DFT results

Q: What does DFT-r2SCAN give for PtO2 (Pa-3)?
A: The hydrostatic bulk modulus is 289 GPa.
Experiment gives PtO2 (Pa-3) a bulk modulus of 314 GPa.

Q: What does DFT-r2SCAN give for Ca2NiPd4Ge3 (P-4m2, #115)?
A: The hydrostatic bulk modulus is 99.6 GPa.

Q: What does DFT-r2SCAN give for Sr2WO5 (C2/c)?
A: The hydrostatic bulk modulus is 92.4 GPa.

Q: What does DFT-r2SCAN give for Sc4CoBi (C2/c, #15)?
A: The hydrostatic bulk modulus is 58.7 GPa.

Task: estimate the DFT-r2SCAN result for La3ScMg4 (P4/mmm).
Answer: hydrostatic bulk modulus 35.0 GPa

Task: estimate the DFT-r2SCAN result for V4WIr5 (P4/mmm, #123).
Answer: hydrostatic bulk modulus 275 GPa

Q: What does DFT-r2SCAN give for TiTaNi (Fmmm)?
A: The hydrostatic bulk modulus is 180 GPa.

Q: What does DFT-r2SCAN give for Hf3Mn2Ni (P4/mmm, #123)?
A: The hydrostatic bulk modulus is 167 GPa.

Q: What does DFT-r2SCAN give for La4Ge2Sb (I-42d)?
A: The hydrostatic bulk modulus is 50.3 GPa.

Task: estimate the r2SCAN+rVV10 result for C10H8AgN2O10V4 (P-1, #2).
Answer: hydrostatic bulk modulus 25.0 GPa

Task: estimate the DFT-r2SCAN result for C14 YbOs2.
Answer: hydrostatic bulk modulus 217 GPa

Task: estimate the DFT-r2SCAN result for LuBiO4 (P2/c, #13).
Answer: hydrostatic bulk modulus 139 GPa